DFT results

* Hf2RhAu3 (P4mm): PET-OMat-S (machine-learned potential) volume 18 Å³/atom
* double perovskite Ba2YSbO6 (Fm-3m), La substituting for Y, 1 in 4: GAM (remark: doubtful: it includes the strain energy of another functional's geometry) substitution energy 0.7 eV
* Sc4IrCu2Zn (#166), (10-10) facet, 4.0 Å thin film: DFT-PBEsol density of states within about 0.2 eV of the Fermi level 0.998 states/eV per atom
* Co4Pt (#87), (110) facet, 12.0 Å thin film: DFT-HSE06 computed band gap 0.0 eV
* InGaZnO4 (R3m): SOGGA computed widest gap near the Fermi level 1.147 eV, computed gap between filled and empty levels 1.147 eV; vs observed: InGaZnO4 (R-3m): band gap 3.27 eV (powder, optical gap)
* BaPt2GeBi (#11): PET-MAD-S 1.6 (machine-learned potential) (remark: without LO-TO splitting) top optical phonon 201 cm-1
* BaMg6Ag2 (P4/mmm): DFT-r2SCAN (remark: doubtful: the k-mesh, or the interpolation on it, may be too coarse) lattice constant a 4.672 Å, lattice constant c 10.24 Å
* Mg5Pt6In (#71), (001) facet, 6.3 Å thin film: DFT-r2SCAN surface energy 1.6 J/m2
* RbGeVCl6 (#149), (11-20) facet, 9.8 Å thin film: DFT-HSE06 ionization energy 6.8 eV
* Tl2PdHgCl6 (#12), Pb dopant on a Tl site, substituted fraction x = 1/6: HSE12s computed widest gap near the Fermi level 1.772 eV, computed gap between filled and empty levels 0.204 eV, net spin moment of the cell 1 μB, largest spin moment on one atom 0.406 μB
* CuZn2GaTe4 (#121), Bi dopant on a Te site, substituted fraction x = 1/16: r2SCAN+D3(BJ)+SOC (remark: doubtful: it includes the strain energy of another functional's geometry) substitution energy 1.6 eV
* Y5Ir4In (#123), neutral missing Ir atom (8-fold site), relative to the pure elements, supercell of 40 atoms: DFT-r2SCAN defect formation energy 1.3 eV